Calculated properties

Compound	Space group	Case	Theory	Vacuum work function [eV]	expt.
Nb	Im-3m	(110) surface, 9.3 Å film	PBE	4.5	work function 4.63 eV ((110) face)
Ag2In3	-	thin (0001)-oriented layer, about 12 Å thick, with Sn for the outermost In	LDA	4.4	-